How well do first-principles methods describe CdC6H6O6N2·5H2O (C2/c)?

### Volume
| source | value | notes |
|---|---|---|
| r2SCAN+rVV10 | 8.56 Å³/atom | calculated |
| experiment | 9.24 Å³/atom | 293 K, diffraction |